1. VSnPtSe6 [P3m1], +1% biaxial strain in the (0001) plane: rev-vdW-DF2 cell parameter a 3.758 angstrom, c 16.69 angstrom, calculated density 6.823 g/cc, average nearest-neighbor distance ⟨d_NN⟩ 2.604 angstrom, shortest Pt–X distance (X in the first shell) 2.529 angstrom, largest Pt–ligand distance in the first coordination shell 2.533 angstrom
2. Ca3CoNb2O9 [P1]: PBE+U cell parameter a 5.573 angstrom, cell length b 5.620 angstrom, c 6.937 angstrom
3. AgBiNCl [R3m], at 2 gigapascals: rev-vdW-DF2 cell parameter a 3.602 angstrom, c 20.29 angstrom, calculated density 8.005 g/cc, average nearest-neighbor distance ⟨d_NN⟩ 2.498 angstrom, shortest Cl–X distance (X in the first shell) 2.689 angstrom, largest Cl–ligand distance in the first coordination shell 2.689 angstrom
4. rock-salt GeS [Fm-3m]: r2SCAN cell parameter a 5.388 angstrom, calculated density 4.445 g/cc, average nearest-neighbor distance ⟨d_NN⟩ 2.694 angstrom; vs experiment: GeS (amorphous): density 3.31 g/cm³
5. In2Ga2SSe3 [P3m1], -2% biaxial strain in the (0001) plane: PBE+D3(BJ) cell parameter a 3.774 angstrom, c 16.39 angstrom, calculated density 5.244 g/cc, average nearest-neighbor distance ⟨d_NN⟩ 2.522 angstrom, shortest Se–X distance (X in the first shell) 2.478 angstrom, largest Se–ligand distance in the first coordination shell 2.606 angstrom
6. NbWMoS6 [Cm], (010) in-plane biaxial strain of -1.5%: r2SCAN+D3(BJ) cell parameter a 12.01 angstrom, cell length b 3.247 angstrom, c 9.450 angstrom, calculated density 5.876 g/cc, average nearest-neighbor distance ⟨d_NN⟩ 2.401 angstrom, shortest Mo–X distance (X in the first shell) 2.385 angstrom
7. PtWSe4 [P2/m], at 4 gigapascals: rev-vdW-DF2 cell parameter a 5.278 angstrom, cell length b 3.493 angstrom, c 6.536 angstrom, calculated density 9.579 g/cc, average nearest-neighbor distance ⟨d_NN⟩ 2.524 angstrom, shortest Se–X distance (X in the first shell) 2.513 angstrom
8. Sm3Fe9Ge9Si [Cm]: PBE cell parameter a 18.38 angstrom, cell length b 5.234 angstrom, c 7.807 angstrom, angle β between the conventional lattice vectors a and c 115.1 degrees
9. AlB2N3 [Amm2]: rev-vdW-DF2 cell parameter a 6.320 angstrom, cell length b 2.674 angstrom, c 14.39 angstrom, calculated density 2.475 g/cc, average nearest-neighbor distance ⟨d_NN⟩ 1.496 angstrom
10. EuGa2S2Se2 [Pm], (001) in-plane biaxial strain of +3%: PBE cell parameter a 6.301 angstrom, cell length b 11.02 angstrom, c 6.194 angstrom, calculated density 4.605 g/cc, average nearest-neighbor distance ⟨d_NN⟩ 2.477 angstrom, shortest Se–X distance (X in the first shell) 2.427 angstrom
11. AgInW2O8 [P2/c]: r2SCAN cell parameter a 10.26 angstrom, cell length b 5.844 angstrom, c 5.061 angstrom, calculated density 7.863 g/cc, average nearest-neighbor distance ⟨d_NN⟩ 1.909 angstrom, angle β between the conventional lattice vectors a and c 91.03 degrees; vs experiment: a = 10.44, b = 5.87, c = 5.07 Å (crystal structure determination, on the paper's own axes)
12. Bi2InGaO6 [P-6m2]: PBEsol cell parameter a 3.675 angstrom, c 12.27 angstrom, calculated density 8.082 g/cc, average nearest-neighbor distance ⟨d_NN⟩ 2.092 angstrom, shortest O–X distance (X in the first shell) 1.855 angstrom, largest O–ligand distance in the first coordination shell 2.387 angstrom
13. beta-GaSe [P63/mmc], at 1.5 gigapascals: PBE+D3(BJ) cell parameter a 3.735 angstrom, c 15.55 angstrom, calculated density 5.258 g/cc, average nearest-neighbor distance ⟨d_NN⟩ 2.444 angstrom, shortest Ga–X distance (X in the first shell) 2.426 angstrom, largest Ga–ligand distance in the first coordination shell 2.461 angstrom; vs experiment: GaSe (hexagonal, P63/mmc) at ambient pressure: a = 3.755, c = 15.94 Å, density 5.03 g/cm³
14. Cu2CoNi9O16 [P-4m2]: PBE+U cell parameter a 5.853 angstrom, c 8.274 angstrom
15. Sr2HfRuO6 [C2/m], (001) in-plane biaxial strain of +4.5%: r2SCAN cell parameter a 10.24 angstrom, cell length b 5.908 angstrom, c 5.616 angstrom, calculated density 6.786 g/cc, average nearest-neighbor distance ⟨d_NN⟩ 2.139 angstrom, shortest Sr–X distance (X in the first shell) 2.591 angstrom
16. Ga7AlP6Sb2 [Pm], (001) in-plane biaxial strain of -2%: PBEsol cell parameter a 9.268 angstrom, cell length b 3.872 angstrom, c 9.601 angstrom, calculated density 4.558 g/cc, average nearest-neighbor distance ⟨d_NN⟩ 2.369 angstrom, shortest Al–X distance (X in the first shell) 2.308 angstrom
17. tetragonal perovskite CsAgF3, (001) in-plane biaxial strain of +4.5%: PBE cell parameter a 6.879 angstrom, c 8.574 angstrom, calculated density 4.875 g/cc, average nearest-neighbor distance ⟨d_NN⟩ 2.325 angstrom, shortest Cs–X distance (X in the first shell) 3.262 angstrom, largest Cs–ligand distance in the first coordination shell 3.439 angstrom; vs experiment: unstrained CsAgF3 (I4/mcm): a = 6.489, c = 8.52 Å (diffraction)
18. Hf4CoIr3Sb4 [P-43m], +1.5% strain applied along the [111] axis: r2SCAN cell parameter a 6.246 angstrom, calculated density 12.52 g/cc, average nearest-neighbor distance ⟨d_NN⟩ 2.664 angstrom, shortest Ir–X distance (X in the first shell) 2.704 angstrom, largest Ir–ligand distance in the first coordination shell 2.748 angstrom, ⟨ε_⊥⟩ -0.420 %
19. Hf2SnSe6 [Immm], at 2 gigapascals: PBE cell parameter a 4.849 angstrom, cell length b 6.758 angstrom, c 13.11 angstrom, calculated density 7.340 g/cc, average nearest-neighbor distance ⟨d_NN⟩ 2.772 angstrom, shortest Se–X distance (X in the first shell) 2.698 angstrom
20. beta-NaFeO2-type MgSiN2, +2.4% strain applied along the [010] axis: PBEsol cell parameter a 5.222 angstrom, cell length b 6.627 angstrom, c 4.961 angstrom, calculated density 3.111 g/cc, average nearest-neighbor distance ⟨d_NN⟩ 1.832 angstrom, shortest N–X distance (X in the first shell) 1.743 angstrom; vs experiment: MgSiN2 (Pna21): a = 5.282, b = 6.459, c = 4.986 Å (293 K, powder XRD, on the paper's own axes); unstrained MgSiN2 (Pna21): density 3.12 g/cm³ (X-ray density, X-ray powder diffraction)
21. ScNbP2Br2 [Pm]: PBE+D3(BJ) cell parameter a 5.745 angstrom, cell length b 3.605 angstrom, c 6.581 angstrom, calculated density 4.383 g/cc, average nearest-neighbor distance ⟨d_NN⟩ 2.512 angstrom, angle β between the conventional lattice vectors a and c 91.56 degrees
22. GaBCO [P3m1], at 10 gigapascals: PBEsol cell parameter a 2.839 angstrom, c 4.894 angstrom, calculated density 5.276 g/cc, average nearest-neighbor distance ⟨d_NN⟩ 1.737 angstrom
23. Hg3S2Se [C2]: PBE+D3(BJ) cell parameter a 7.280 angstrom, cell length b 4.229 angstrom, c 19.18 angstrom, calculated density 8.376 g/cc, average nearest-neighbor distance ⟨d_NN⟩ 2.429 angstrom, angle β between the conventional lattice vectors a and c 90.36 degrees
24. Fe5Co2PdNi2 [P4/mmm], +0.75% strain applied along the [001] axis: PBE cell parameter a 2.966 angstrom, c 13.65 angstrom, calculated density 8.584 g/cc, average nearest-neighbor distance ⟨d_NN⟩ 2.479 angstrom, shortest Ni–X distance (X in the first shell) 2.461 angstrom, largest Ni–ligand distance in the first coordination shell 2.646 angstrom
25. Cr4GaAlC2 [P-6m2], (0001) in-plane biaxial strain of +0.5%: PBE cell parameter a 2.867 angstrom, c 12.57 angstrom, calculated density 6.098 g/cc, average nearest-neighbor distance ⟨d_NN⟩ 2.139 angstrom, shortest Al–X distance (X in the first shell) 2.673 angstrom, largest Al–ligand distance in the first coordination shell 2.867 angstrom
26. AuCu2I3 [P3m1], -2.4% strain applied along the [11-20] axis: PBEsol cell parameter a 4.301 angstrom, c 21.68 angstrom, calculated density 6.867 g/cc, average nearest-neighbor distance ⟨d_NN⟩ 2.600 angstrom, shortest I–X distance (X in the first shell) 2.571 angstrom, largest I–ligand distance in the first coordination shell 2.795 angstrom
27. Na3As [P63/mmc]: PBEsol cell parameter a 5.043 angstrom, c 8.980 angstrom, calculated density 2.417 g/cc, average nearest-neighbor distance ⟨d_NN⟩ 2.938 angstrom; vs experiment: a = 5.088, c = 8.982 Å (Na3As type), density 2.36 g/cm³
28. LaZn5 [P6/mmm]: PBEsol cell parameter a 5.353 angstrom, c 4.195 angstrom, calculated density 7.429 g/cc, average nearest-neighbor distance ⟨d_NN⟩ 2.686 angstrom; vs experiment: a = 5.43, c = 4.23 Å (Zn5Ca type)
29. NiZn2V6O18 [P-1]: PBE+U cell parameter a 4.910 angstrom, cell length b 7.301 angstrom, c 9.032 angstrom
30. 4H-Ag: PBEsol cell parameter a 2.872 angstrom, c 9.335 angstrom, calculated density 10.75 g/cc, average nearest-neighbor distance ⟨d_NN⟩ 2.863 angstrom; vs experiment: a = 2.886, c = 10 Å (diffraction); Ag (Fm-3m): density 10.5 g/cm³ (pure)
31. BaH2 [Pnma]: PBEsol cell parameter a 6.632 angstrom, cell length b 4.110 angstrom, c 7.703 angstrom, calculated density 4.408 g/cc, average nearest-neighbor distance ⟨d_NN⟩ 2.626 angstrom; vs experiment: a = 6.81, b = 4.168, c = 7.87 Å (powder X-ray diffraction, on the paper's own axes), density 4.16 g/cm³ (orthorhombic, 298 K)
32. TaNbCo4 [F-43m]: PBEsol cell parameter a 6.638 angstrom, calculated density 11.57 g/cc, average nearest-neighbor distance ⟨d_NN⟩ 2.479 angstrom